Calculations on filled skutterudite LaFe4P12 (+1% (001) biaxial strain) with vdW-DF2 yield a calculated bandgap of 0.00 eV. Experiment gives unstrained LaFe4P12 (LaFe4P12 type, Im-3) a band gap of 0 eV (a metal, no gap). Calculations on MgZn3Se2Te2 in P3m1, #156 (+2.4% biaxial strain in (0001), no Poisson relaxation) with HSE06 hybrid DFT yield a calculated bandgap of 1.62 eV. With DFT (PBE), we obtain for Pb2PtMoCl12 in C2/m, #12 a calculated bandgap of 0.00 eV. Calculations on SrCa3Zn2N4 in Amm2, #38 (-0.75% (001) biaxial strain) with LAK yield a calculated bandgap of 1.11 eV. With LAK, we obtain for HfTaCN in P3m1, #156 a calculated bandgap of 0.00 eV. Calculations on tetragonal K2SnCl6 in P4/mnc (+3% uniaxial strain along [001]) with r2SCAN meta-GGA yield a calculated bandgap of 3.35 eV. Calculations on CrTaS2Se2 in P3m1, #156 (-0.75% (0001) biaxial strain) with DFT-LDA yield a calculated bandgap of 0.00 eV. Calculations on ordered HgS0.5Se0.5 in P3m1, #156 (+2.4% biaxial strain in (0001), no Poisson relaxation) with r2SCAN meta-GGA yield a calculated bandgap of 0.00 eV. With LAK, we obtain for ordered Ga0.25Sc0.75N in P4/mmm, #123 a calculated bandgap of 0.89 eV. With r2SCAN meta-GGA, we obtain for H2TaNbSe6 in Fm-3m (at 4 GPa) a calculated bandgap of 0.00 eV. Calculations on sodium bismuth sulfide in R-3m, #166 (-1.5% (0001) biaxial strain) with HSE06@PBE yield a calculated bandgap of 2.16 eV. When NaBiS2 (alloy, Fm-3m) is measured, the band gap is 1.4 eV (nanostructure, optical absorption). With r2SCAN meta-GGA, we obtain for AlInGa2Sb4 in P-4m2, #115 (-1.5% (100) biaxial strain) a calculated bandgap of 0.25 eV. Calculations on Y3Sc2InN6 in Cm, #8 with r2SCAN meta-GGA yield a calculated bandgap of 0.89 eV. With PBE0@PBE, we obtain for vacancy-ordered double perovskite potassium hexabromostannate in Fm-3m, #225 a calculated bandgap of 2.89 eV. Calculations on ordered Si0.5Ge0.5 in I-4m2, #119 with rSCAN yield a calculated bandgap of 0.00 eV. Experiment gives Si0.5Ge0.5 (alloy, amorphous) an optical gap of 1.43 eV (film, hydrogenated a-Si,Ge:H, about 50 at.% Ge, magnetron sputtered, Tauc plot). Calculations on Ga2Al2SbAs3 in Amm2, #38 with DFT (PBEsol) yield a calculated bandgap of 0.31 eV.